{"formula": "tetragonal ordered Hf0.5Ti0.5O2", "sg": "No. 141", "xc": "MACE-MPA-0 (machine-learned potential)", "cell volume per atom [Å³/atom]": 10}
{"formula": "tetragonal ordered Al0.5Ga0.5As", "sg": "No. 123", "case": "Al-site Si, on 1 of 8 sublattice sites", "xc": "SevenNet-0 (machine-learned potential)", "substitution energy [eV]": 0.9}
{"formula": "titanium dioxide(B)", "sg": "No. 12", "case": "(100) facet, 11.7 Å thick film", "experiment": "TiO2 (anatase, I41/amd): ionisation energy 7.3 eV (valence band maximum relative to vacuum)", "xc": "revPBE", "E_vac − E_VBM [eV]": 7.3}
{"formula": "rhombohedral TiW2B6", "sg": "No. 166", "case": "neutral interstitial H atom, 36-site supercell, all Δμ = 0 relative to the elemental phases", "xc": "DFT-r2SCAN", "E_form [eV]": 2.5}
{"formula": "rock-salt ytterbium monosulfide(001) surface", "case": "8.5 Å thick film", "xc": "DFT-r2SCAN", "electron work function [eV]": 2.3}
{"formula": "WC-type chromium monocarbide(11-20) surface", "case": "5.3 Å thick film", "xc": "MACE-MPA-0 (machine-learned potential)", "specific surface energy [J m-2]": 3.0}
{"formula": "CuPt-ordered In0.5Ga0.5Sb", "sg": "No. 160", "xc": "DFT-PBE", "cell volume per atom [Å³/atom]": 33}
{"formula": "monoclinic InGa2Al2As5", "sg": "No. 8", "case": "Ga-site Zn (site 1 of 2), on 1 of 6 sublattice sites", "xc": "DFT (LDA)", "remark": "doubtful: it includes the strain energy of another functional's geometry", "substitution energy [eV]": 0.6}
{"formula": "monoclinic ordered Mg0.25Zn0.75O", "sg": "No. 6", "experiment": "Mg0.25Zn0.75O (alloy, P63mc): band gap 3.83 eV (film, optical absorption)", "xc": "mBJ", "computed E_gap [eV]": 2.9}
{"formula": "K5Sr2As3", "sg": "I4/mmm", "case": "(100) surface, 8.1 Å film", "xc": "DFT-PBEsol", "specific surface energy [J m-2]": 0.4}
{"formula": "β-GaAlO3", "case": "Ga-site Mg, x_Mg = 25%", "xc": "PW91", "remark": "doubtful", "total spin magnetic moment of the cell [μB]": 0.000, "largest atomic spin magnetic moment [μB]": 0.000}
{"formula": "Sb2Se3", "sg": "Pnma", "experiment": "volume 27.09 Å³/atom (diffraction)", "xc": "SevenNet-l3i5+D3(BJ) (machine-learned potential)", "cell volume per atom [Å³/atom]": 26}